DFT results

When SrTiO3 (Pm-3m) is measured, the volume is 11.91 Å³/atom (diffraction). We ran rigid-ion Morse (force field) on SrTiO₃ (R3̄c) (remark: doubtful) and found that its volume is 12 Å³/atom.
When Hg₃Zn₂Se₅ (R3m) is calculated with DFT-PBEsol, the elastic constant C44 is 16.08 GPa, the Poisson's ratio (Hill average) is 0.355, the longitudinal speed of sound in a polycrystal is 3.316 km/s, the transverse speed of sound in a polycrystal is 1.574 km/s and the elastic Debye temperature is 177.6 K.
When Ga₂AlBAs₄ (R3m) is calculated with AM05, the volume is 21 Å³/atom.
We ran M06-2X on AgCr2BiF8 (I422) and found that its largest spin moment on one atom is 3.748 μB.
When MgCdZn4Te6 (Pmm2) is calculated with DFT-PBEsol, the calculated band gap is 1.2 eV.
We ran MACE-MPA-0 (machine-learned potential) on PdCuAsS (P4/nmm) and found that its volume is 21 Å³/atom.
We ran DFT-PBEsol on MgYAu2 (Fm-3m) (remark: without LO-TO splitting) and found that its top optical phonon is 215 cm-1.
We ran DFT-PBEsol on delafossite AgAlO₂ (R3̄m) (+1.6% biaxial strain parallel to (101̄0)) and found that its calculated smallest direct gap is 2.782 eV.
We ran BEEF-vdW on Li₂MgZnAs₂ (P4̄m2) and found that its lowest optical phonon at the zone centre (negative if imaginary) is -203.1 cm⁻¹.
When Sc2CuO4 (P4/ncc) is calculated with DFT-PBEsol (remark: not the ground state), the volume is 11 Å³/atom.
Experimentally, unstrained MoO3 (Pnma) has a static permittivity of 17 (at 1 kHz). We ran DFT-PBEsol on beta′-MoO₃ (P2₁/c) (-1% biaxial strain parallel to (001)) and found that its static permittivity is 253.
We ran DFT-HSE06 on Sc₆Sn₂O (P3̄m1) (remark: doubtful: it includes the strain energy of another functional's geometry) and found that its energy of formation is -1.1 eV/atom.
When ScTiMo4 (F-43m) is calculated with SCAN, the volume is 17 Å³/atom.
When MgGa₂Se₂Te₂ (C2) is calculated with DFT-r2SCAN, the volume is 29 Å³/atom.
We ran r2SCAN+rVV10 on Au₃VSe₄ (P4̄3m) (+0.75% biaxial strain parallel to (110)) and found that its volume is 27 Å³/atom.
We ran PBE0 on Ag2YGaSe4 (I-4) and found that its bulk modulus is 49 GPa.
We ran DFT-r2SCAN on Ca2CdSbBi (Cmc21) and found that its hole mass (harmonic mean over directions) is 0.138 m_e.
When Hf₃TiRh₂ (P4mm) is calculated with TASK, the density of states within about 0.2 eV of the Fermi level is 0.617 states/eV per atom.
When ZrMoSi₆ (P4/mmm) (using the ZrMoAl₆ cell parameters) is calculated with r2SCAN+rVV10, the net moment is 0.1 μB/atom.
When GaAlSb₂ (Pmn2₁) is calculated with PET-OMat-S (machine-learned potential), the lowest optical phonon at the zone centre (negative if imaginary) is 44.14 cm⁻¹, the mean lattice thermal conductivity at 300 K is 23.83 W/(m K) and the mean lattice thermal conductivity at 300 K with a single isotope of each element is 24.19 W/(m K).
When MgZnO2 (alloy, P63mc) is measured, the band gap is 4.5 eV (film). We ran DFT-HSE06 on MgZnO₂ (P4/mmm) (ε = +1% along [110], all other strain components zero) and found that its calculated band gap is 3.4 eV.
We ran EAM (force field) on MgPd₃Au₂ (P3̄m1) (using the MgPd₃Cu₂ cell parameters) (remark: without LO-TO splitting) and found that its top optical phonon is 373 cm-1.
When Sr₂Ca₂As₂S (I4/mmm) is calculated with r2SCAN-L, the energy of formation is -1.4 eV/atom.
We ran SevenNet-0 (machine-learned potential) on K₂Ag₂ThS₄ (C2/m) ([100] axis strained uniaxially by -1.6%) and found that its energy relative to the unstrained cell is 1.083 meV/atom and its uniaxial stress, positive in tension is -0.840 GPa.
We ran SOGGA on MgHg₃SeTe₃ (R3m) (-0.8% biaxial strain parallel to (0001)) (remark: without LO-TO splitting) and found that its top optical phonon is 261 cm-1.
We ran MN15-L on CsRbLiRhBr₆ (P3m1) and found that its mean electron mass is 1.06 m_e.
When Al₂BAs₃ (I4̄m2) (+1.5% biaxial strain parallel to (001)) is calculated with PET-OMAD-S+D3(BJ) (machine-learned potential), the energy relative to the unstrained cell is 3.467 meV/atom and the mean in-plane stress, positive in tension is 1.893 GPa.
When Sc2Ni2Ge (Immm) is calculated with PBEsol+DMFT, the largest lasting moment of a d shell in the paramagnet is 0.041 μB, the largest instantaneous moment of a d shell is 0.991 μB and the mass enhancement of the quasiparticles is 1.084.
When CdSnAsSb (R3m) ([0001] axis strained uniaxially by +4.5%) is calculated with OFR2, the density of states within about 0.2 eV of the Fermi level is 0.081 states/eV per atom, the energy relative to the unstrained cell is 11.05 meV/atom and the uniaxial stress, positive in tension is 2.756 GPa.
When hexagonal TaB₂ ([112̄0] axis strained uniaxially by -3%) is calculated with PET-MAD-S 1.6 (machine-learned potential) (remark: without LO-TO splitting), the top optical phonon is 907 cm-1.
We ran DFT-HSE06 on BaCaN₄ (C2) (-1% biaxial strain parallel to (001)) and found that its density of states within about 0.2 eV of the Fermi level is 0.333 states/eV per atom.
We ran r2SCAN+D3(BJ)-ATM on K₂Cu₂SSe (Amm2) and found that its calculated smallest direct gap is 1.762 eV.